When Fe₃Si (Pm3̄m, #221) is calculated with PBEsol, the mean atomic volume is 10.9 A^3/atom. Experiment gives Fe3Si (Fm-3m) a volume of 11.34 Å³/atom (diffraction). We ran HSE03 on Ge₃Sb₄ (P6₃/m, #176) and found that its calculated band-gap energy is 0.00 eV. When ordered In₀.₅Ga₀.₅Te (I222, #23) ((100) in-plane biaxial strain of +2%) is calculated with WC, the mean atomic volume is 30.1 A^3/atom. When HfSnO4 (Cmmm) (-1% uniaxial strain along [010]) is calculated with rSCAN, the harmonic average of the effective mass of holes over crystal directions is 1.673 m₀. We ran PBE on a 2D form of SnPtS₃Se (uniaxial ε = +6% along the shortest lattice translation) (remark: doubtful) and found that its ionization potential is 6.20 eV. We ran PBEsol on HfVO₄ (P4̄2₁m, #113) and found that its net spin moment is 0.17 μB per atom. We ran LDA on Ti₂Ru₂CN (I4̄m2, #119) and found that its density of electronic states g(E) within roughly 0.2 eV on either side of the Fermi level is 0.680 states/eV per atom. When Sr₂HfTiO₆ (P4/mmm, #123) (uniaxial strain ε = -0.5% along [100]) is calculated with r2SCAN, the mean atomic volume is 12.9 A^3/atom. When LiBeAs (P4/nmm, #129) (biaxially strained by +2.25% in the (110) plane, cell otherwise fixed) is calculated with PBEsol+D3(BJ) (remark: without LO-TO splitting), the ω_max(Γ) is 568 cm-1. We ran PBE on Zr₅Al₂C₃ (R3̄m, #166) and found that its D_calc is 5.461 g/cm3, its ⟨d_NN⟩ is 2.444 Å, its unit-cell parameter a is 3.332 Å, its c is 51.82 Å and its Zr-site bond distance averaged over the first neighbor shell is 2.316 Å. When LiPtInPb (F4̄3m, #216) is calculated with PBEsol, the unit-cell parameter a is 6.706 Å, the D_calc is 11.54 g/cm3 and the ⟨d_NN⟩ is 2.904 Å. We ran PBEsol on ordered Ge₀.₂₅Si₀.₇₅ (R3m, #160) ((0001) in-plane biaxial strain of +2%) and found that its unit-cell parameter a is 3.966 Å, its c is 18.88 Å, its D_calc is 3.040 g/cm3, its ⟨d_NN⟩ is 2.381 Å, its d_min(Si–first shell) is 2.353 Å and its longest Si–X distance (X = first-shell neighbor) is 2.423 Å. We ran PET-MAD-S 1.6 (machine-learned potential) on Ba₂ZrTiO₆ (P4/mmm, #123) ((100) in-plane biaxial strain of +3%) and found that its elastic strain energy is 24.32 meV atom⁻¹ and its average in-plane normal stress (+ tensile, − compressive) is 8.974 GPa. We ran PBE on BNbC₂ (P3m1, #156) and found that its enthalpy of formation is 0.56 eV atom⁻¹. We ran LDA on hcp Sc and found that its density of electronic states g(E) within roughly 0.2 eV on either side of the Fermi level is 1.872 states/eV per atom. When Y2GaAl3N6 (Cm) is calculated with MACE-MPA-0+D3(BJ) (machine-learned potential), the mean atomic volume is 12.8 A^3/atom. We ran LDA on BN (P6̄m2, #187) (biaxially strained by +4.5% in the (0001) plane, cell otherwise fixed) (remark: doubtful) and found that its harmonic average of the effective mass of holes over crystal directions is 0.963 m₀. We ran PBEsol on W₃MoGe₃Si₅ (P4mm, #99) ((001) in-plane biaxial strain of -1.2%) and found that its unit-cell parameter a is 3.200 Å, its c is 16.03 Å, its D_calc is 10.17 g/cm3, its ⟨d_NN⟩ is 2.612 Å, its d_min(Si–first shell) is 2.601 Å and its longest Si–X distance (X = first-shell neighbor) is 2.740 Å. When GeBr4 (P21/c) (at 3 GPa) is calculated with revTPSS (remark: doubtful), the harmonic average of the effective mass of holes over crystal directions is 0.906 m₀. We ran PET-OMAD-S (machine-learned potential) on Pb8STe7 (Pmmm) and found that its minimum optical phonon frequency ω_min at the Γ point (imaginary modes negative) is -30.96 cm-1. When MoTeSe (R3m, #160) ((0001) in-plane biaxial strain of +1%) is calculated with GW (G0W0 from PBE), the calculated band-gap energy is 0.82 eV. When Pb2ZrTiO6 (P4mm) (-1.2% biaxial strain in the (001) plane) is calculated with r2SCAN (remark: doubtful), the CBM effective mass is 0.91 m₀. When wurtzite ZnO (P63mc) (+1.2% uniaxial strain along [0001]) is calculated with PBE (remark: without LO-TO splitting), the ω_max(Γ) is 508 cm-1. Experimentally, unstrained ZnO (P63mc) has a highest zone-centre phonon of 551.7 cm⁻¹ (single crystal, 10 K, inelastic neutron scattering). We ran PBE on Mn₂FeCo (Pmm2, #25) (uniaxial strain ε = +1% along [001]) (remark: doubtful) and found that its longest Mn–X distance (X = first-shell neighbor) is 2.535 Å and its mean transverse strain ε_trans is -0.241 %.